compound, symmetry, case, method, remark, calculated band gap [eV], measured
rhombohedral perovskite LaAlO3, -, at 4.5 GPa, HSE06@PBE, -, 5.86, "LaAlO3 (R-3c) at ambient pressure: band gap 5.6 eV (single crystal, optical measurement)"
cubic BP, -, -, HSE06@PBE, -, 1.96, band gap 2.1 eV (indirect)
MgO, Fm-3m, -1.2% biaxial strain in the (001) plane, GW (G0W0 from PBE), -, 7.32, unstrained MgO (Fm-3m): band gap 8.0 eV (probably optical gap)
NiSi3P4, "I-42m, no. 121", "-4.5% biaxial strain in the (001) plane, other dimensions held", DFT-LDA, doubtful: the gap is so narrow that the bands may be crossed or inverted, 0.11, -
chalcopyrite NaPN2, I-42d, +3% biaxial strain in the (001) plane, HSE06@PBE, -, 5.97, -
niobium tantalum nitride (NbTaN2), "P-3m1, no. 164", on the lattice of HfTaN2, DFT (PBEsol), -, 0.00, -
yttrium scandium aluminum nitride (YScAlN3), "P3m1, no. 156", "-3% biaxial strain in the (0001) plane, other dimensions held", HSEsol, -, 1.08, -
Cu-Ir compound Cu3Ir, "Pm-3m, no. 221", -, RPBE, -, 0.00, -
sodium tantalum nitride (NaTaN2), "R-3m, no. 166", -, HSE06 hybrid DFT, -, 2.20, -
beryllium telluride (BeTe), "F-43m, no. 216", -, PBE0@PBE, -, 3.24, "band gap 2.8 eV (zinc blende, 300 K, indirect, optical reflection)"
w-BN, -, +1.6% biaxial strain in the (11-20) plane, DFT (PBEsol), -, 4.90, unstrained BN (phase not stated): band gap 6.0 eV
sodium cadmium silicide (NaCdSi), "P4/nmm, no. 129", -, PW91, -, 0.00, -
magnesium tin oxide (MgSnO2), "R3m, no. 160", -, DFT (PBEsol), -, 0.00, -
cubic antiperovskite MgCNi3, -, +2% biaxial strain in the (001) plane, DFT (PBEsol), -, 0.00, "unstrained MgCNi3 (perovskite, Pm-3m): band gap 0 eV (a metal, no gap)"
yttrium gallium nitride (YGaN2), "P-4m2, no. 115", -1% biaxial strain in the (001) plane, PBE0@PBE, -, 2.30, -
cubic BAs, F-43m, -1.5% biaxial strain in the (001) plane, DFT (PBEsol), -, 0.88, "unstrained BAs (zincblende, F-43m): band gap 1.82 eV"